Q: What does PBE give for potassium gold antimonide (K3Au3Sb2) [R-3m, no. 166] (-1.5% [0001] uniaxial strain)?
A: The average transverse strain is 0.555 %.

Q: What does rev-vdW-DF2 give for ω-WB2 ((10-10)-plane biaxial strain: -2.4%, cell clamped out of plane)?
A: The D(E) averaged from about 0.4 eV below to about 0.4 eV above E_F is 0.252 states/eV per atom.

Task: estimate the PBEsol result for intermetallic MnFeCo3Ni3 [P-4m2, no. 115] (6 GPa).
Answer: volume strain ε_V -2.869 %

Task: estimate the PBE result for K2BiSbO6 [R3] (-4.5% biaxial strain in the (10-10) plane, other dimensions held).
Answer: nearest-neighbor distance averaged over all atoms 2.128 angstrom, minimum first-shell distance around Bi 2.101 angstrom and first-shell Bi bond distance (max.) 2.152 angstrom

Task: estimate the PBEsol result for Ga5AlP4As2 [Cm] (remark: doubtful).
Answer: mean high-frequency relative permittivity 10.97 and long-wavelength refractive index n_∞ averaged over polarisation directions 3.313

Task: estimate the PBE result for calcium hafnium aluminum carbide (Ca3Hf3Al2C2) [P-4m2, no. 115] (uniaxial ε_[110] = +1%, ε_⊥ = 0).
Answer: D(E) averaged from about 0.2 eV below to about 0.2 eV above E_F 0.344 states/eV per atom, elastic strain energy 1.079 meV per atom and uniaxial stress (+ tensile, − compressive) 1.732 GPa

Q: What does PBE give for ordered HgSe0.25Te0.75 [R-3m, no. 166]?
A: The density is 9.423 g/cc, the nearest-neighbor distance averaged over all atoms is 3.008 angstrom, the lattice parameter a is 4.275 angstrom, the unit cell dimension c is 42.23 angstrom and the average of the 6 shortest interatomic distances from the Hg site is 3.032 angstrom.

Q: What does PET-OMAD-S+D3(BJ) (machine-learned potential) give for Hg3Se2Te [P63mc, no. 186]?
A: The cell volume per atom is 29.7 Å³/atom.

Q: What does MACE-MPA-0 (machine-learned potential) give for GaTaO4 [P3121]?
A: The cell volume per atom is 18.2 Å³/atom.

Task: estimate the PET-OMat-S (machine-learned potential) result for an ultrathin sheet of ordered Mg0.5Cd0.5Cl2.
Answer: ΔE_f -1.65 eV atom⁻¹

Q: What does RPBE give for barium titanium tin oxide (Ba3Ti2SnO9) [Cmm2, no. 35] (-1.2% [010] uniaxial strain)?
A: The cell volume per atom is 14.3 Å³/atom.

Q: What does PBE+D3(BJ) give for tin gallium telluride (SnGa4Te7) [P-3m1, no. 164] (constrained to the GeGa4Te7 lattice)?
A: The nearest-neighbor distance averaged over all atoms is 2.825 angstrom and the average of the 6 shortest interatomic distances from the Sn site is 3.024 angstrom.

Task: estimate the PBEsol result for HfTiSi2O8 [Immm, no. 71].
Answer: ΔE_f -2.97 eV atom⁻¹

Task: estimate the LDA result for ruthenium nickel silicide (Ru2Ni3Si10) [I4/mmm, no. 139].
Answer: D(E) averaged from about 0.4 eV below to about 0.4 eV above E_F 0.318 states/eV per atom

Task: estimate the PBEsol result for tetragonal Ru2Si3 (-4.5% [001] uniaxial strain).
Answer: lattice parameter a 5.626 angstrom, unit cell dimension c 8.447 angstrom, density 7.114 g/cc, nearest-neighbor distance averaged over all atoms 2.310 angstrom, minimum first-shell distance around Ru 2.287 angstrom and first-shell Ru bond distance (max.) 3.028 angstrom
In the lab, unstrained Ru2Si3 (tetragonal, P-4c2) shows a density of 6.96 g/cm³ (300 K). In the lab, unstrained Ru2Si3 (P-4c2) shows a = 5.526, c = 8.823 Å (diffraction).

Q: What does rev-vdW-DF2 give for WMo3Se2Te6 [Cm, no. 8] (-1.5% [010] uniaxial strain)?
A: The hole effective mass m_h* harmonically averaged over directions is 2.484 m_0, the elastic strain energy is 2.388 meV per atom and the uniaxial stress (+ tensile, − compressive) is -2.075 GPa.

Task: estimate the vdW-DF-cx result for LiRhIn2 [Fm-3m].
Answer: D(E) averaged from about 0.2 eV below to about 0.2 eV above E_F 0.378 states/eV per atom, average band velocity magnitude at E_F 8.870 10⁵ m/s, shear modulus (VRH average) 38.15 GPa, Hill Young's modulus E_H 100.8 GPa, elastic stiffness constant C11 115.6 GPa and elastic stiffness constant C12 83.13 GPa

Task: estimate the HSE06 result for strontium scandium niobium selenide (Sr4ScNbSe8) [C2/m, no. 12].
Answer: theoretical energy band gap 0.46 eV

Task: estimate the PET-OMat-S+D3(BJ) (machine-learned potential) result for yttrium scandium gallium nitride (YScGa2N4) [I-4, no. 82].
Answer: bulk modulus B 141 GPa

Q: What does HSE06@PBE give for InGaAl2S6 [R3]?
A: The theoretical energy band gap is 2.50 eV.

Task: estimate the BLYP result for scandium germanide (ScGe) [Cmcm, no. 63] (biaxially strained by +0.5% in the (100) plane).
Answer: D(E) averaged from about 0.2 eV below to about 0.2 eV above E_F 0.531 states/eV per atom and average band velocity magnitude at E_F 4.106 10⁵ m/s

Q: What does LDA give for lonsdaleite-type Sn?
A: The cell volume per atom is 33.5 Å³/atom.
Measurements on Sn (I41/amd) find a volume of 27.06 Å³/atom (298 K, diffraction).

Task: estimate the PBEsol result for MgZn2-type ScFe2 (FM spin arrangement).
Answer: lattice parameter a 4.823 angstrom, unit cell dimension c 7.921 angstrom, density 6.520 g/cc and nearest-neighbor distance averaged over all atoms 2.543 angstrom
In the lab, ScFe2 (C14 MgZn2 type, P63/mmc) shows a = 4.953, c = 8.093 Å (polycrystal, X-ray diffraction).

Task: estimate the SevenNet-0 (machine-learned potential) result for copper aluminum oxide (CuAlO2) [R3m, no. 160] (remark: without LO-TO splitting).
Answer: highest-frequency Γ mode without LO–TO splitting 813 cm⁻¹
Measurements on CuAlO2 (delafossite, R-3m) find a highest zone-centre phonon of 767 cm⁻¹ (powder, Raman spectroscopy).